Simulation summary

With MACE-MPA-0 (machine-learned potential), we obtain for tetragonal Ag₂MnSnS₄ (space group I4̄2m) (+2% equibiaxial strain in (001)) an energy relative to the unstrained cell of 2.029 meV/atom and a mean in-plane stress, positive in tension of 0.656 GPa.
Calculations on orthorhombic PdAg₇ (space group Pmm2) with DFT-PBE yield an energy of formation of -0.02 eV per atom.
With DFT-PBE, we obtain for YLuSi2O7 (space group C2) a hole mass (harmonic mean over directions) of 2.510 m_e.
Calculations on trigonal CuAlNF (space group P3m1) with WC yield an energy of formation of -1.39 eV per atom.
Calculations on rhombohedral RbLi₆BiO₆ (space group R3̄m) (same cell size and shape as KLi₆BiO₆) with revPBE+D3(BJ) yield a hole mass (harmonic mean over directions) of 1.730 m_e.
Calculations on an ultrathin sheet of CoNiO₄ with DFT (r2SCAN) yield an electron affinity of 7.98 eV.
With hybrid DFT (HSE06), we obtain for orthorhombic NaLaZr₂O₆ (space group Imm2) (+5.4% [010]/[001] shear strain) a calculated smallest direct gap of 5.229 eV.
With PET-OMat-S (machine-learned potential), we obtain for rhombohedral In₃GaYN₅ (space group R3m) a lowest optical phonon at the zone centre (negative if imaginary) of 41.79 cm⁻¹.
Calculations on wurtzite ZnTe (space group P63mc) with DFT (LDA) yield a shear modulus (Hill average) of 25.48 GPa, a Young's modulus (Hill average) of 66.21 GPa, an elastic constant C11 of 91.86 GPa, an elastic constant C12 of 40.72 GPa and an elastic constant C13 of 30.23 GPa. In the lab, ZnTe (F-43m) shows a shear modulus of 23.4 GPa and a Young's modulus of 61.1 GPa.
Calculations on Cu2In (space group P63/mmc) (on the lattice of Au2In) with DFT (LDA) yield a density of states within about 0.2 eV of the Fermi level of 0.309 states/eV per atom.
Calculations on tetragonal lead(II) titanate (-2% equibiaxial strain in (001)) with PBE0 yield a calculated smallest direct gap of 4.552 eV.
With DFT-PBEsol, we obtain for orthorhombic Hf₂ZrNbO₈ (space group Pmm2) (+1.5% equibiaxial strain in (001)) a calculated band gap of 0.00 eV.
With PBE+D3, we obtain for hexagonal Ca₃Sr (space group P6₃/mmc) (same cell size and shape as Ba₃Sr) (remark: doubtful) a density of states within about 0.2 eV of the Fermi level of 1.137 states/eV per atom.
Calculations on CrAlO2Cl2 (space group Pmm2) (-1.5% uniaxial strain along [010]) with rev-vdW-DF2 (remark: doubtful) yield a mean electron mass of 1.86 electron masses.
With DFT (LDA), we obtain for 1T-PtSe2 (space group P-3m1) (+2.25% shear strain between [1-100] and [0001]) a density of states within about 0.2 eV of the Fermi level of 0.262 states/eV per atom.
With r2SCAN+rVV10, we obtain for Hg3S2Se (space group C2) a hole mass (harmonic mean over directions) of 1.101 m_e.
With revPBE, we obtain for palladium a density of states within about 0.2 eV of the Fermi level of 2.226 states/eV per atom, a mean Fermi velocity of 2.783 10⁵ m/s, a Drude plasma energy (mean over directions) of 7.036 eV and a resistivity times mean free path, ρλ (mean over directions) of 4.339 10⁻¹⁶ Ω m². Measurements on Pd (Fm-3m) find a plasma energy of 6.5 eV (crystalline, Drude fit).
With CHGNet 0.3.0 (machine-learned potential), we obtain for tetragonal La₂FeAlO₆ (space group P4/mmm) a bulk modulus of 173 GPa.
With DFT-PBEsol, we obtain for In2GaP2Sb (space group P3m1) (remark: doubtful) an elastic constant C44 of 25.39 GPa, a Poisson's ratio (Hill average) of 0.283, a Vickers hardness (empirical estimate) of 4.551 GPa, a longitudinal speed of sound in a polycrystal of 4.438 km/s, a transverse speed of sound in a polycrystal of 2.441 km/s and an elastic Debye temperature of 271.9 K.
With DFT-PBE, we obtain for monoclinic CoRu₃Si₄ (space group Pm) (same cell size and shape as CoNi₃Si₄) a mean distance to the nearest neighbour of 2.289 Å and a mean distance from the Ru site to its 10 nearest neighbours of 2.511 Å.
Calculations on orthorhombic TiNbGe₂ (space group Cmmm) (under an applied pressure of 10 GPa) with PBE+SOC yield a density of states within about 0.2 eV of the Fermi level of 0.488 states/eV per atom and a mean Fermi velocity of 4.344 10⁵ m/s.
Calculations on paramelaconite (Cu₄O₃) (-3% equibiaxial strain in (001)) with DFT-PBE yield a volume of 12.1 Å³ per atom. When unstrained Cu4O3 (I41/amd) is measured, the volume is 12.09 Å³/atom (diffraction).
Calculations on ScGaN2 (space group P-3m1) (on the lattice of ScInN2) with DFT-PBEsol yield a mean distance to the nearest neighbour of 2.275 Å and a mean distance from the Ga site to its 6 nearest neighbours of 2.259 Å.
Calculations on monoclinic Pt₃PdSi₄ (space group Pm) with MACE-MPA-0 (machine-learned potential) (remark: without LO-TO splitting) yield a top optical phonon of 362 cm⁻¹.